WS<sub>3</sub> (#113), at 1.5 GPa by LAK → electron band mass 1.21 mₑ
rock-salt LaS (Fm-3m) by WC → volume per atom 24.8 Å³ per atom; vs lab value: volume 25.08 Å³/atom (diffraction)
ZrWSiN (#160), at 15 GPa by DFT (LDA) → lattice parameter a 3.094 Å, cell length c 18.68 Å, crystallographic density D<sub>x</sub> 10.21 g/cc, ⟨d<sub>NN</sub>⟩ 2.218 Å, shortest bond length from Si to its first coordination sphere 2.557 Å, d<sub>max</sub> from Si to its first coordination shell 2.762 Å
AuS (#186) by DFT (PBEsol) → volume per atom 21.3 Å³ per atom
Ag3MnFe2O6 (P-3m1) by PBE+U → highest spin magnetic moment among all atomic sites 4.310 μB
Fe (#225), -0.8% biaxial strain in the (001) plane by EAM (force field) → strain energy 0.479 meV atom⁻¹, average of the two in-plane principal stresses (tension taken as positive) -0.860 GPa
Sn<sub>3</sub>SiO<sub>8</sub> (#148) by DFT (PBE) → E<sub>form</sub> -1.55 eV/atom
Ga<sub>3</sub>P<sub>2</sub>Sb (#156), -1% biaxial strain in the (0001) plane by DFT (r2SCAN) → (0001) out-of-plane strain 0.433 %